First-principles data

As2K2LiRb3 (No. 166) by mBJ => conduction-band effective mass 0.26 m_0
CdHg3S4 (No. 215), (110) in-plane biaxial strain of +1.5% by HSE06 hybrid DFT => calculated minimum direct energy gap 0.713 eV
Ag4Co2Ni5 (No. 8) by MACE-MPA-0 (machine-learned potential) => polycrystalline shear modulus in the Voigt-Reuss-Hill approximation 48.77 GPa, Young's modulus (Voigt–Reuss–Hill average) 130.1 GPa, Hill-averaged Poisson ratio 0.333, v_L (polycrystal) 4.561 km s⁻¹, isotropic aggregate V_S 2.280 km s⁻¹, elastic Debye temperature θ_D 319.3 K
CoCu6Ni (No. 123) by PET-OMat-S (machine-learned potential) => polycrystalline shear modulus in the Voigt-Reuss-Hill approximation 54.56 GPa, Young's modulus (Voigt–Reuss–Hill average) 146.3 GPa, elastic stiffness c11 252.8 GPa, elastic stiffness c12 73.04 GPa, elastic stiffness c13 135.5 GPa, elastic stiffness c33 188.0 GPa
ZrSn2O6 (P-31m) by r2SCAN-L => V/N 12 Å³ per atom
Ag2LaS4Y (No. 119) by r2SCAN meta-GGA => conduction-band effective mass 0.28 m_0
CuGa2Hf2Ni3 (No. 156) by GGA-PBEsol => E_form -0.6 eV atom⁻¹
Hf2InP (No. 194), (0001) in-plane biaxial strain of +1.5% by r2SCAN meta-GGA => V/N 21 Å³ per atom
Ir2W3Zr3 (No. 25) by DFT-LDA (remark: doubtful: it includes the strain energy of another functional's geometry) => E_form -0.2 eV atom⁻¹
AuMnO2 (No. 166) by GGA-PBEsol => V/N 12 Å³ per atom
RbNbCl6 (C2/m) by HSE06 hybrid DFT => V/N 31 Å³ per atom
AuInSb4Sn4 (No. 3), ε_[001] = -1%, uniaxial by rev-vdW-DF2 (remark: doubtful) => N(E) within ~0.2 eV of E_F 0.485 states/eV per atom
PbSe2Zn (No. 123) by r2SCAN meta-GGA => E_form -0.1 eV atom⁻¹
BiNi2Sn (No. 156) by r2SCAN meta-GGA => V/N 18 Å³ per atom
Co7Mn (No. 229) by GGA-PBEsol => E_form 0.1 eV atom⁻¹
Al9Co2Cu4 (No. 164) by DFT-LDA => N(E) within ~0.4 eV of E_F 0.238 states/eV per atom
Fe3Ta2V (No. 166), (0001) in-plane biaxial strain of +1.5% by GGA-PBEsol => (0001) out-of-plane strain -1.393 %
ClHgI (No. 11) by DFT-LDA => conduction-band effective mass 0.43 m_0
NiPt6Rh4Ru (No. 2) by PET-OMat-S (machine-learned potential) (remark: without LO-TO splitting) => highest-frequency Γ mode without LO–TO splitting 217 cm-1
β-Li3O4P (No. 31), -3% strain along [100], no Poisson relaxation by r2SCAN meta-GGA => calculated band-gap energy 6.9 eV; vs experiment: unstrained Li3O4P (Pnma): optical gap 8.37 eV (single crystal, 78 K, optical absorption edge at K = 100 cm-1)
Nb4B2PtSe (P-6m2) by MACE-MPA-0 (machine-learned potential) => elastic stiffness c44 60.50 GPa, Hill-averaged Poisson ratio 0.308, v_L (polycrystal) 4.877 km s⁻¹, isotropic aggregate V_S 2.571 km s⁻¹, elastic Debye temperature θ_D 346.6 K
BaSrS2O8 (P-3m1) by r2SCAN meta-GGA => unit-cell edge length a 5.406 Å, unit cell dimension c 8.014 Å, calculated density 3.414 g/cm^3, mean nearest-neighbour distance 1.671 Å
SnSe (I4/mmm) by DFT-LDA => V/N 26 Å³ per atom; vs experiment: SnSe (Fm-3m): volume 27.27 Å³/atom (diffraction)
Ag2Cs2HfSe4 (No. 21) by DFT-LDA (remark: doubtful: it includes the strain energy of another functional's geometry) => E_form -1.0 eV atom⁻¹